{"formula": "In6AlAs6Sb", "sg": "R3m", "case": "at a pressure of 1 GPa", "xc": "r²SCAN", "remark": "without LO-TO splitting", "highest optical phonon frequency at Γ [cm⁻¹]": 361}
{"formula": "ordered Sr0.5Ca0.5BiO3", "sg": "R3", "xc": "GGA-PBEsol", "calculated E_g [eV]": 1.94}
{"formula": "KNaAsH", "sg": "P3m1", "xc": "HSE", "average electron effective mass [m_0]": 0.23}
{"formula": "Cu2CdSiSe4", "sg": "Pmn2_1", "case": "under uniaxial strain of +3% in the [010] direction, other dimensions fixed", "xc": "HSE", "⟨d_NN⟩ [angstrom]": 2.386, "d_min(Se–first shell) [angstrom]": 2.305, "maximum first-shell Se–neighbour separation r_max [angstrom]": 2.704}
{"formula": "WAs2", "sg": "C2/m", "case": "ε_biax = +2.4% in the (010) plane, all other strains zero", "xc": "GGA-PBEsol", "near-Fermi-level density of states (DOS, window half-width ≈ 0.2 eV) [states/eV per atom]": 0.435, "energy difference ΔE with respect to the unstrained lattice [meV per atom]": 23.59, "avg. in-plane stress (+ = tension) [GPa]": 8.640}
{"formula": "In2BiSbSe4", "sg": "P2/m", "xc": "DFT-LDA", "E_form [eV/atom]": -0.33}
{"formula": "NaK2I3", "sg": "I4/mmm", "xc": "r²SCAN", "cell volume per atom [Å³/atom]": 41.2}
{"formula": "In2B2P3Sb", "sg": "R3m", "xc": "HSE", "cell volume per atom [Å³/atom]": 20.0}
{"formula": "Zr6GaSi", "sg": "Pm-3", "case": "same cell size and shape as Nb6GaSi", "xc": "SG4", "near-Fermi-level density of states (DOS, window half-width ≈ 0.2 eV) [states/eV per atom]": 1.196}
{"formula": "CaTi2Ga4", "sg": "I4/mmm", "xc": "GGA-PBEsol", "electrical resistivity at 300 K [uOhm cm]": 38.7}
{"formula": "TiSiC2", "sg": "R3m", "case": "at a pressure of 4.5 GPa", "xc": "PBEsol on HSE06 bands+SOC", "hole mobility μ_h at room temperature (averaged over directions) [cm²/(V s)]": 53.84, "hole mobility perpendicular to the c axis at room temperature [cm²/(V s)]": 35.37, "hole mobility along the c axis at room temperature [cm²/(V s)]": 90.77}
{"formula": "YTa3Al8", "sg": "R3m", "xc": "GGA-PBEsol", "remark": "without LO-TO splitting", "highest optical phonon frequency at Γ [cm⁻¹]": 527}
{"formula": "BeMg3S2Se2", "sg": "R3m", "xc": "DD-r²SCANH", "calculated E_g [eV]": 4.72}
{"formula": "bcc Ta", "xc": "MS-B86bl", "near-Fermi-level density of states (DOS, window half-width ≈ 0.2 eV) [states/eV per atom]": 1.324, "average v_F [10⁵ m/s]": 6.103, "direction-averaged Drude plasma frequency [eV]": 9.097, "product of resistivity and electron mean free path, averaged over directions [10⁻¹⁶ Ω m²]": 4.158, "measured": "plasma energy 7.2 eV (295 K, Drude fit)"}
{"formula": "NaTlS2", "sg": "P-6m2", "case": "same cell size and shape as NaTlSe2", "xc": "HSE", "calculated E_g [eV]": 1.26}
{"formula": "Sn2Ta3SbO12", "sg": "P1", "xc": "r²SCAN", "average electron effective mass [m_0]": 0.89}